Q: What does DFT (PBEsol) give for ZnY2 (P4/mmm, No. 123) (remark: without LO-TO splitting)?
A: The highest zone-center phonon frequency is 149 cm-1.

Q: What does rVV10 give for GeBiTe3 (R-3, No. 148) (remark: without LO-TO splitting)?
A: The highest zone-center phonon frequency is 264 cm-1.

Q: What does PET-OMAD-S (machine-learned potential) give for MgAl2Se4 (P-42m, No. 111) (remark: without LO-TO splitting)?
A: The highest zone-center phonon frequency is 406 cm-1.

Task: estimate the DFT (r2SCAN) result for Rb2CaCl2I2 (I4/mmm, No. 139) (remark: without LO-TO splitting).
Answer: highest zone-center phonon frequency 277 cm-1

Q: What does PET-OMat-S (machine-learned potential) give for Ti3CuZn2 (P4mm) (remark: without LO-TO splitting)?
A: The highest zone-center phonon frequency is 250 cm-1.

Task: estimate the DFT (r2SCAN) result for β-tellurium(VI) oxide (remark: without LO-TO splitting).
Answer: highest zone-center phonon frequency 847 cm-1

Task: estimate the BEEF-vdW result for AuNiIn (F-43m, No. 216) (remark: without LO-TO splitting).
Answer: highest zone-center phonon frequency 150 cm-1

Task: estimate the DFT (r2SCAN) result for In2Al3P3Sb2 (R3m, No. 160) (remark: without LO-TO splitting).
Answer: highest zone-center phonon frequency 436 cm-1

Task: estimate the DFT (r2SCAN) result for Hg2SnSiAs4 (I-4, No. 82) (remark: without LO-TO splitting).
Answer: highest zone-center phonon frequency 360 cm-1

Q: What does DFT (r2SCAN) give for Rb2SrSnS4 (I-42m, No. 121) (remark: without LO-TO splitting)?
A: The highest zone-center phonon frequency is 329 cm-1.

Task: estimate the SevenNet-0 (machine-learned potential) result for LaCoSi (P4/nmm) (on the lattice of YCoSi) (remark: without LO-TO splitting).
Answer: highest zone-center phonon frequency 370 cm-1

Task: estimate the DFT (PBEsol) result for TiAuCuZn (F-43m) (remark: without LO-TO splitting).
Answer: highest zone-center phonon frequency 224 cm-1

Task: estimate the hybrid DFT (HSE06) result for Ge3SeTe2 (P3m1, No. 156) (remark: without LO-TO splitting).
Answer: highest zone-center phonon frequency 196 cm-1

Task: estimate the WC result for ruthenium diselenide (P42/mnm, No. 136) (remark: without LO-TO splitting).
Answer: highest zone-center phonon frequency 296 cm-1

Task: estimate the DFT (PBEsol) result for Sc2CS (R3m, No. 160) (under biaxial strain of +1% in the (0001) plane) (remark: without LO-TO splitting).
Answer: highest zone-center phonon frequency 528 cm-1

Q: What does PET-OMat-S (machine-learned potential) give for Cd5ZnS5Te (Cm, No. 8) (remark: without LO-TO splitting)?
A: The highest zone-center phonon frequency is 308 cm-1.

Task: estimate the PET-OMAD-S (machine-learned potential) result for Hf2CuB2 (Cmmm) (remark: without LO-TO splitting).
Answer: highest zone-center phonon frequency 771 cm-1

Task: estimate the PET-MAD-S 1.6 (machine-learned potential) result for ordered Sr0.75Ca0.25Br2 (I4/mmm, No. 139) (uniaxially strained by +1.5% along [001]) (remark: without LO-TO splitting).
Answer: highest zone-center phonon frequency 164 cm-1

Task: estimate the PET-OMat-S (machine-learned potential) result for monoclinic wolframite-type cupric tungstate ((010) biaxial strain, ε∥ = +3%, ε⊥ = 0) (remark: not the ground state; without LO-TO splitting).
Answer: highest zone-center phonon frequency 845 cm-1
In the lab, unstrained CuWO4 (P-1) shows a highest zone-centre phonon of 906 cm⁻¹ (single crystal, Raman scattering).

Q: What does PET-OMat-S (machine-learned potential) give for Sc2NiAs (Amm2, No. 38) (under biaxial strain of -1% in the (001) plane) (remark: without LO-TO splitting)?
A: The highest zone-center phonon frequency is 261 cm-1.

Task: estimate the hybrid DFT (HSE06) result for ordered Mo0.25W0.75O3 (Pm, No. 6) (under biaxial strain of +0.8% in the (001) plane) (remark: without LO-TO splitting).
Answer: highest zone-center phonon frequency 1066 cm-1

Q: What does GFN1-xTB (tight binding) give for Ga3AlPAs3 (R3m, No. 160) (under 6 GPa) (remark: without LO-TO splitting)?
A: The highest zone-center phonon frequency is 386 cm-1.

Task: estimate the rVV10 result for Sn2TiS3Se3 (P3m1, No. 156) (under 2 GPa) (remark: without LO-TO splitting).
Answer: highest zone-center phonon frequency 325 cm-1

Task: estimate the DFT (PBEsol) result for FrAu3S2 (P-3m1) (remark: without LO-TO splitting).
Answer: highest zone-center phonon frequency 338 cm-1